{"compound": "Ni3Si2Zr", "space_group": "P6/mmm", "method": "LDA (VWN)", "electronic density of states near the Fermi level (within about 0.2 eV) [states/eV per atom]": 1.137, "largest on-site spin moment [μ_B]": 0.000}
{"compound": "Ba2Sc2Ag2Te5Se", "space_group": "Amm2", "method": "r2SCAN", "volume [Å³ per atom]": 30}
{"compound": "Hf3SeS", "space_group": "Cmcm", "method": "SCAN+rVV10", "remark": "doubtful: it includes the strain energy of another functional's geometry", "formation energy [eV per atom]": -1.1}
{"compound": "rock-salt zirconium mononitride", "space_group": "Fm-3m", "system": "+4.5% shear strain between [001] and [110]", "method": "optPBE-vdW", "remark": "doubtful", "strain energy Es [meV per atom]": 7.837}
{"compound": "CaGa2Se2Te2", "space_group": "Cccm", "method": "TASK", "directionally averaged hole effective mass (harmonic mean) [m₀]": 0.573}
{"compound": "HfV4W", "space_group": "F-43m", "method": "PET-OMat-S (machine-learned potential)", "Hill-averaged shear modulus GH [GPa]": 32.22, "Young's modulus E in the Hill approximation [GPa]": 91.00, "second-order elastic constant C11 [GPa]": 222.7, "second-order elastic constant C12 [GPa]": 148.2, "second-order elastic constant C44 [GPa]": 29.22, "Poisson's ratio from the Hill-averaged bulk and shear moduli": 0.412}
{"compound": "BiInO4", "space_group": "Cmmm", "method": "PBEsol", "volume [Å³ per atom]": 13}
{"compound": "HfK2O6W", "space_group": "Fm-3m", "method": "r2SCAN", "volume [Å³ per atom]": 13}
{"compound": "cobalt distannide", "space_group": "Fm-3m", "system": "+1% biaxial strain in the (001) plane, other dimensions held", "method": "HSE06", "electronic density of states near the Fermi level (within about 0.2 eV) [states/eV per atom]": 0.426, "mean magnitude of the group velocity on the Fermi surface [10⁵ m/s]": 7.764, "strain energy Es [meV per atom]": 2.767, "mean in-plane stress (negative in compression) [GPa]": 2.296}
{"compound": "CGaMo2 MAX phase", "system": "+1% biaxial strain in the (0001) plane", "method": "r2SCAN", "lowest optical phonon frequency at Γ (imaginary shown as negative) [cm^-1]": 82.01}
{"compound": "Ge2Si3Sn", "space_group": "I-4m2", "method": "PET-MAD-S 1.6 (machine-learned potential)", "second-order elastic constant C44 [GPa]": 49.82, "Poisson's ratio from the Hill-averaged bulk and shear moduli": 0.259, "Vickers hardness (empirical model) [GPa]": 6.152, "polycrystalline longitudinal sound velocity [km s⁻¹]": 5.487, "transverse wave speed cT in a polycrystalline solid [km s⁻¹]": 3.130, "ΘD (elastic) [K]": 363.2}
{"compound": "Mo2SSe3", "space_group": "P-3m1", "method": "rVV10", "volume [Å³ per atom]": 21}
{"compound": "SSeTeZn3", "space_group": "Imm2", "method": "PBEsol", "conduction-band effective mass [m₀]": 0.11}
{"compound": "Cr2NNiPt", "space_group": "P4/mmm", "method": "LDA", "electronic density of states near the Fermi level (within about 0.4 eV) [states/eV per atom]": 1.190, "degree of spin polarisation around EF [%]": 30.24, "largest on-site spin moment [μ_B]": 1.768}
{"compound": "L12 Ni3Ti", "space_group": "Pm-3m", "measured": "Ni3Ti (P63/mmc): volume = 11.67 Å³/atom (diffraction)", "method": "vdW-DF2", "volume [Å³ per atom]": 13}
{"compound": "Zn5STe4", "space_group": "I-4m2", "method": "PBEsol", "remark": "doubtful", "mean clamped-ion dielectric constant": 8.646, "orientation-averaged phonon thermal conductivity at 300 K [W m⁻¹ K⁻¹]": 9.480, "κL perpendicular to c at 300 K [W m⁻¹ K⁻¹]": 10.75, "direction-averaged lattice contribution to the thermal conductivity at 300 K with every element isotopically pure [W m⁻¹ K⁻¹]": 9.780, "long-wavelength refractive index n∞ averaged over polarisation directions": 2.940}
{"compound": "WMoIrNi", "space_group": "Pmmm", "method": "r2SCAN", "theoretical density [g/cm3]": 15.79, "average distance from each atom to its closest neighbor [Å]": 2.670, "cell parameter a [Å]": 3.762, "lattice constant b [Å]": 3.791, "lattice constant c [Å]": 3.914, "mean Ni-site bond distance (CN = 12) [Å]": 2.703}
{"compound": "AgMg6Sn", "space_group": "P4/mmm", "method": "r2SCAN", "remark": "doubtful", "electronic density of states near the Fermi level (within about 0.2 eV) [states/eV per atom]": 0.320}
{"compound": "I4KRb2Tl", "space_group": "P2/m", "system": "+2.4% uniaxial strain along [100], other dimensions held", "method": "r2SCAN", "strain energy Es [meV per atom]": 1.641, "uniaxial stress σ (positive in tension) [GPa]": 0.450}
{"compound": "Ta3Mo2Rh", "space_group": "P4/mmm", "method": "PBEsol", "electron-phonon resistivity at 300 K [μΩ·cm]": 25}
{"compound": "CdCsF6RbZn", "space_group": "F-43m", "method": "PBEsol", "conduction-band effective mass [m₀]": 0.41}
{"compound": "Ti3MoWAl", "space_group": "I4/mmm", "method": "r2SCAN", "electronic density of states near the Fermi level (within about 0.4 eV) [states/eV per atom]": 0.959, "highest Γ-point phonon frequency of the simulation cell [cm^-1]": 336.4, "ΔH_mix relative to Ti3Mo2Al (P4/mmm) and Ti3W2Al (P4/mmm) [meV per atom]": 2.003}
{"compound": "Ge2LaMnPd", "space_group": "I-4m2", "system": "at 20 GPa", "method": "PBEsol+SOC", "electronic density of states near the Fermi level (within about 0.2 eV) [states/eV per atom]": 0.780, "largest on-site spin moment [μ_B]": 2.830, "maximum absolute site-resolved orbital moment m_orb [μ_B]": 0.005}
{"compound": "Ge3Se12SiSn4", "space_group": "P1", "method": "r2SCAN+rVV10", "conduction-band effective mass [m₀]": 0.67}
{"compound": "CaAg4P2", "space_group": "R-3m", "method": "PBEsol", "formation energy [eV per atom]": -0.3}
{"compound": "CuO3Pt", "space_group": "R-3", "method": "r2SCAN", "volume [Å³ per atom]": 11}
{"compound": "rhombohedral barium bismuthate", "measured": "BaBiO3 (monoclinic distorted perovskite, C2/m): highest zone-centre phonon = 570 cm⁻¹ (Raman scattering)", "method": "r2SCAN", "remark": "without LO-TO splitting", "highest-frequency Γ mode without LO–TO splitting [cm^-1]": 518}
{"compound": "Ba2Mg2CuAg", "space_group": "Imma", "method": "HSE06", "computed band gap [eV]": 0.0}
{"compound": "CsF6FrPb2", "space_group": "Fm-3m", "method": "HSE06", "volume [Å³ per atom]": 23}
{"compound": "RuCd2", "space_group": "I4/mcm", "method": "PET-OMat-S (machine-learned potential)", "volume [Å³ per atom]": 20}
{"compound": "MgTl2ZnF6", "space_group": "Fm-3m", "method": "LDA", "volume [Å³ per atom]": 13}
{"compound": "C2SiZr", "space_group": "P6_3mc", "method": "vdW-DF2", "second-order elastic constant C13 [GPa]": 75.54, "second-order elastic constant C33 [GPa]": 311.3, "second-order elastic constant C44 [GPa]": 19.79, "Poisson's ratio from the Hill-averaged bulk and shear moduli": 0.343, "polycrystalline longitudinal sound velocity [km s⁻¹]": 6.869, "transverse wave speed cT in a polycrystalline solid [km s⁻¹]": 3.355}